Simulation summary

Within r²SCAN, K4NaCrO4 (Pmmn) is found to have a largest spin moment on one atom of 2.730 μB.
MnNa2Ge3O9 (P63/m) was studied in PBE+U, where its largest spin moment on one atom equals 3.090 μB.
Within r²SCAN, Sr2FeO3F (P4/nmm) (spins ferromagnetic) is found to have a largest spin moment on one atom of 3.896 μB.
A sheet of MnBi2Te4 was studied in PBE+U, where its largest spin moment on one atom equals 4.498 μB.
Within r²SCAN, Al2CoO4 (Fd-3m) is found to have a largest spin moment on one atom of 2.650 μB. Measurements on it find an ordered moment of 1.9 μB (spinel, for Co, 3 K, neutron powder diffraction).
CoAg2O2 (R-3m) was studied in PBE, where its largest spin moment on one atom equals 0.159 μB.
Cr4BiLiO8 (Imm2) was studied in PW91, where its largest spin moment on one atom equals 2.700 μB.
Within PBE+U, Mn2GeO5 (Cmc21) is found to have a largest spin moment on one atom of 4.000 μB.
Rh4Co3SrO12 (Im-3) was studied in r²SCAN, where its largest spin moment on one atom equals 1.820 μB.
Within PBEsol, MnSrSbF (P4/nmm) (uniaxial strain ∥ [001]: -1.5%) is found to have a largest spin moment on one atom of 3.510 μB, an energy relative to the unstrained cell of 0.620 meV/atom and a uniaxial stress, positive in tension of -0.572 GPa.
Ni2Na7CsO6 (C2/m) was studied in PBE+U, where its largest spin moment on one atom equals 1.630 μB.
Within rev-vdW-DF2, ReMoTe4 (P-6m2) (at p = 2 GPa) (remark: doubtful) is found to have a largest spin moment on one atom of 0.272 μB.